PET-OMat-S (machine-learned potential) gives Rb3BiAs6Se12 [P-3] a shear modulus (VRH average) of 7.21 GPa, a Hill-averaged Young's modulus of 17.77 GPa, a stiffness matrix element C11 of 26.38 GPa, a stiffness matrix element C12 of 4.72 GPa, a stiffness matrix element C13 of 5.89 GPa and a stiffness matrix element C33 of 16.05 GPa. PET-OMat-S (machine-learned potential) predicts that BaPt4Ag [F-43m] has a shear modulus (VRH average) of 23.08 GPa, a Hill-averaged Young's modulus of 65.05 GPa, a stiffness matrix element C11 of 152.4 GPa, a stiffness matrix element C12 of 102.3 GPa, a stiffness matrix element C44 of 21.84 GPa and a Poisson's ratio (Voigt–Reuss–Hill average) of 0.409. MACE-MPA-0 (machine-learned potential) gives orthorhombic Hg₃ZnS₄ [Amm2] a shear modulus (VRH average) of 17.84 GPa, a Hill-averaged Young's modulus of 47.98 GPa, a Poisson's ratio (Voigt–Reuss–Hill average) of 0.345, a speed of sound (longitudinal, polycrystalline) of 3.393 km/s, a polycrystalline transverse sound velocity of 1.651 km/s and a θ_D from elastic constants of 188.3 K. Measurements on CeO2 (Fm-3m) find a shear modulus of 82.7 GPa (cubic fluorite, ceramic, ultrasonic shear sound speed and XRD density), a Young's modulus of 200 GPa (ceramic, 297 K), a C11 of 403 GPa (fluorite, single crystal, 298 K), a C12 of 105 GPa (fluorite, single crystal, 298 K) and a C44 of 60 GPa (Brillouin scattering). PBEsol gives fluorite CeO₂ a shear modulus (VRH average) of 80.78 GPa, a Hill-averaged Young's modulus of 212.6 GPa, a stiffness matrix element C11 of 357.8 GPa, a stiffness matrix element C12 of 110.1 GPa and a stiffness matrix element C44 of 60.28 GPa. SevenNet-0 (machine-learned potential) gives orthorhombic Cu₂HgPbS₂Se₂ [Fmm2] a shear modulus (VRH average) of 10.81 GPa, a Hill-averaged Young's modulus of 30.47 GPa, a Poisson's ratio (Voigt–Reuss–Hill average) of 0.409, a speed of sound (longitudinal, polycrystalline) of 3.318 km/s, a polycrystalline transverse sound velocity of 1.301 km/s and a θ_D from elastic constants of 151.0 K. SevenNet-l3i5 (machine-learned potential) predicts that tetragonal Ti₄AuIn₃ [P4/mmm] has a shear modulus (VRH average) of 28.50 GPa, a Hill-averaged Young's modulus of 78.46 GPa, a stiffness matrix element C11 of 130.7 GPa, a stiffness matrix element C12 of 76.00 GPa, a stiffness matrix element C13 of 100.4 GPa and a stiffness matrix element C33 of 158.4 GPa. MEAM (force field) predicts that orthorhombic Ni₃Fe₂Co₂ [Imm2] has a shear modulus (VRH average) of 54.94 GPa, a Hill-averaged Young's modulus of 150.5 GPa, a Poisson's ratio (Voigt–Reuss–Hill average) of 0.370, a speed of sound (longitudinal, polycrystalline) of 5.588 km/s, a polycrystalline transverse sound velocity of 2.539 km/s and a θ_D from elastic constants of 379.9 K. PET-OMat-S (machine-learned potential) gives triclinic Li₂HgSiSSe₃ [P1] (P1 ordering, 50% unlike pairs) a shear modulus (VRH average) of 14.98 GPa, a Hill-averaged Young's modulus of 39.02 GPa, a frequency of the highest optical mode at Γ in the computed cell of 519.0 cm^-1, a relative energy vs. the Cm ordering with 67% heteroatomic pairs of 6.768 meV atom⁻¹, a Poisson's ratio (Voigt–Reuss–Hill average) of 0.303 and a speed of sound (longitudinal, polycrystalline) of 3.455 km/s. PBEsol predicts that orthorhombic CsAuHgS₂ [Cmme] has a shear modulus (VRH average) of 4.95 GPa, a Hill-averaged Young's modulus of 13.66 GPa, a Poisson's ratio (Voigt–Reuss–Hill average) of 0.379, a speed of sound (longitudinal, polycrystalline) of 1.907 km/s and a polycrystalline transverse sound velocity of 0.841 km/s. MACE-MPA-0 (machine-learned potential) predicts that tetragonal Nb₆MoPd [I4/mmm] has a shear modulus (VRH average) of 49.00 GPa, a Hill-averaged Young's modulus of 136.3 GPa, a stiffness matrix element C11 of 267.4 GPa, a stiffness matrix element C12 of 189.5 GPa, a stiffness matrix element C13 of 159.7 GPa and a stiffness matrix element C33 of 328.9 GPa. PET-OMat-S (machine-learned potential) predicts that rhombohedral Ni₂AgSn₄ [R3̄m] has a shear modulus (VRH average) of 31.78 GPa, a Hill-averaged Young's modulus of 83.41 GPa, a stiffness matrix element C11 of 114.8 GPa, a stiffness matrix element C12 of 55.80 GPa, a stiffness matrix element C13 of 49.47 GPa and a stiffness matrix element C33 of 128.1 GPa. PET-OMAD-S (machine-learned potential) gives orthorhombic Pd₅Ga [Pmmn] a shear modulus (VRH average) of 36.46 GPa, a Hill-averaged Young's modulus of 102.4 GPa, a Poisson's ratio (Voigt–Reuss–Hill average) of 0.404, a speed of sound (longitudinal, polycrystalline) of 4.423 km/s, a polycrystalline transverse sound velocity of 1.774 km/s and a θ_D from elastic constants of 246.0 K. PBEsol predicts that monoclinic SrCaTeO₅ [Cm] has a shear modulus (VRH average) of 23.58 GPa, a Hill-averaged Young's modulus of 65.19 GPa, a Poisson's ratio (Voigt–Reuss–Hill average) of 0.383, a speed of sound (longitudinal, polycrystalline) of 5.298 km/s and a polycrystalline transverse sound velocity of 2.311 km/s. PET-OMat-S (machine-learned potential) gives monoclinic MnTiVS₄ [Cm] a shear modulus (VRH average) of 55.78 GPa, a Hill-averaged Young's modulus of 113.5 GPa, a Poisson's ratio (Voigt–Reuss–Hill average) of 0.017, a speed of sound (longitudinal, polycrystalline) of 5.172 km/s, a polycrystalline transverse sound velocity of 3.625 km/s and a θ_D from elastic constants of 467.4 K. PET-OMAD-S (machine-learned potential) gives orthorhombic ScGa₃Al₂N₆ [C222] a shear modulus (VRH average) of 79.83 GPa, a Hill-averaged Young's modulus of 208.2 GPa, a Poisson's ratio (Voigt–Reuss–Hill average) of 0.304, a speed of sound (longitudinal, polycrystalline) of 7.760 km/s, a polycrystalline transverse sound velocity of 4.117 km/s and a θ_D from elastic constants of 606.5 K. r2SCAN gives Ca3Cu3As2Sb [P-62m] a shear modulus (VRH average) of 44.58 GPa, a Hill-averaged Young's modulus of 110.2 GPa, a stiffness matrix element C11 of 111.4 GPa, a stiffness matrix element C12 of 36.96 GPa, a stiffness matrix element C13 of 47.26 GPa and a stiffness matrix element C33 of 147.9 GPa. PBEsol predicts that tetragonal Cs₂SnClBr₅ [I4mm] has a shear modulus (VRH average) of 6.22 GPa, a Hill-averaged Young's modulus of 15.72 GPa, a stiffness matrix element C11 of 20.61 GPa, a stiffness matrix element C12 of 4.72 GPa and a stiffness matrix element C13 of 8.02 GPa. PET-OMat-S (machine-learned potential) gives orthorhombic CePtZn₂ [Cmcm] a shear modulus (VRH average) of 26.86 GPa, a Hill-averaged Young's modulus of 72.93 GPa, a Poisson's ratio (Voigt–Reuss–Hill average) of 0.357, a speed of sound (longitudinal, polycrystalline) of 3.464 km/s, a polycrystalline transverse sound velocity of 1.631 km/s and a θ_D from elastic constants of 204.3 K. SevenNet-l3i5 (machine-learned potential) gives Ag3Pt3NiSn [Amm2] a shear modulus (VRH average) of 36.67 GPa, a Hill-averaged Young's modulus of 102.0 GPa, a Poisson's ratio (Voigt–Reuss–Hill average) of 0.390, a speed of sound (longitudinal, polycrystalline) of 3.878 km/s, a polycrystalline transverse sound velocity of 1.646 km/s and a θ_D from elastic constants of 216.9 K. SevenNet-0 (machine-learned potential) predicts that ZrNiZnSi2 [I-4m2] has a shear modulus (VRH average) of 43.70 GPa, a Hill-averaged Young's modulus of 120.5 GPa, a stiffness matrix element C11 of 196.4 GPa, a stiffness matrix element C12 of 147.0 GPa, a stiffness matrix element C13 of 143.9 GPa and a stiffness matrix element C33 of 226.9 GPa. PBEsol predicts that monoclinic Cu₃PSSe₃ [Cm] has a shear modulus (VRH average) of 30.12 GPa, a Hill-averaged Young's modulus of 80.27 GPa, a Poisson's ratio (Voigt–Reuss–Hill average) of 0.333, a speed of sound (longitudinal, polycrystalline) of 4.758 km/s, a polycrystalline transverse sound velocity of 2.383 km/s and a θ_D from elastic constants of 297.2 K. MACE-MPA-0+D3(BJ) (machine-learned potential) predicts that BiSb3P4Te4 [P1] has a shear modulus (VRH average) of 9.49 GPa, a Hill-averaged Young's modulus of 24.88 GPa and a Poisson's ratio (Voigt–Reuss–Hill average) of 0.311. PET-OMAD-S+D3(BJ) (machine-learned potential) gives Rb4CdAs2 [R-3m] a shear modulus (VRH average) of 7.78 GPa, a Hill-averaged Young's modulus of 20.20 GPa, a stiffness matrix element C11 of 27.69 GPa, a stiffness matrix element C12 of 10.66 GPa, a stiffness matrix element C13 of 8.60 GPa and a stiffness matrix element C33 of 40.22 GPa. GFN1-xTB (tight binding) predicts that TaW7 [Cmmm] has a shear modulus (VRH average) of 157.7 GPa, a Hill-averaged Young's modulus of 407.5 GPa, a relative energy vs. the Immm polymorph of -137.5 meV atom⁻¹, a Poisson's ratio (Voigt–Reuss–Hill average) of 0.293, a speed of sound (longitudinal, polycrystalline) of 5.409 km/s and a polycrystalline transverse sound velocity of 2.929 km/s.